First-principles data

DFT-PBE gives a VMnP2(010) slab (Pmn21) (d_slab = 15.8 Å) (remark: doubtful) a density of states within about 0.2 eV of the Fermi energy of 0.820 states/eV per atom.
PBEsol+D3(BJ) gives N_O (next to 2 Sn and 1 Zn) in ZnSnO3 (zinc metastannate) (C2/m) (doped with 8.33% nitrogen) a calculated largest E_g near the Fermi energy of 0.272 eV and a calculated occupied-unoccupied gap of 0.272 eV. In experiments on undoped ZnSnO3 (R-3), the optical gap is 3.7 eV (at an unstated temperature, by optical absorption).
PBE+D3(BJ) predicts that a sheet of ZrTiNTe2 (R3m) (2 monolayers) has a density of states within about 0.2 eV of the Fermi energy of 0.411 states/eV per atom.
DFT-PBEsol predicts that Zn_Co (4-fold site) in Co5O8 (F-43m) (1 in every 10 substituted) has a lattice parameter along the a axis of 7.952 Å, an average of the 4 shortest interatomic distances from the doping site of 1.929 Å and a relative change in volume per atom of 0.919 %.
DFT-PBE predicts that Ti3Nb2C2N3 (Imm2) (remark: doubtful: it includes the strain energy of another functional's geometry) has a ΔE_f of -1.2 eV per atom.
DFT-r2SCAN gives H_i⁰ in ZnMgSe2 (R-3m) (pure-element reservoirs, 28-atom supercell) an energy of formation of 1.5 eV.
DFT-PBEsol predicts that a sheet of GeBi2S2Te2 has a lattice parameter along the a axis of 4.091 Å and a thickness between the outermost atoms of 10.42 Å.
DFT-r2SCAN gives a sheet of Bi2Te3 (R-3m) (2 layers) an E_vac − E_CBM of 4.3 eV. Measurements on Bi2Te3 (R-3m) find an electron affinity of 5.2 eV.
PW91 predicts that a Nb2Zr(010) slab (Fmmm) (d_slab = 19.7 Å) (remark: doubtful: it includes the strain energy of another functional's geometry) has a surface formation energy of 1.7 J m-2.
HSEsol gives V_Mo⁰ in MoWS2Se2 (P-6m2) (24-atom supercell) (remark: doubtful: the step to a band edge, which was taken from another method's bands, may not hold here) a calculated largest E_g near the Fermi energy of 0.293 eV and a calculated occupied-unoccupied gap of 0.263 eV. As measured, MoWS2Se2 (alloy, P63/mmc) has an optical gap of 1.74 eV (nanostructure, UV-Vis absorbance).
HSE06@PBE gives a sheet of BiSbSeTe2 (C2/m) (2 monolayers) a calculated smallest valence-to-conduction band gap at the same k-point of 0.758 eV.
DFT-PBE gives a B1 cesium chloride(001) slab (d_slab = 10.3 Å) a calculated smallest valence-to-conduction band gap at the same k-point of 4.632 eV. In the lab, bulk CsCl (Pm-3m) shows a band gap of 8.3 eV.
MACE-MPA-0 (machine-learned potential) gives an Al3CoTaTi(010) slab (Amm2) (d_slab = 3.7 Å) a surface formation energy of 1.7 J m-2.
mBJ predicts that P substituting for C (site 6 of 6) in GeSi5C6 (P3m1) (1 in 24) (remark: doubtful) has a net magnetic moment of the simulation cell (spin only) of 0.000 μB and a maximum site-projected spin moment of 0.000 μB.
DFT-PBEsol predicts that a ZnMg4O5(100) slab (C2/m) (d_slab = 12.9 Å) has a surface formation energy of 3.1 J m-2.
PBEsol+D3(BJ) gives a wurtzite zinc selenide(10-10) slab (P63mc) (d_slab = 10.5 Å) an IP of 5.7 eV. Measurements on ZnSe (F-43m) find an ionisation energy of 6.82 eV (vacuum-cleaved surface).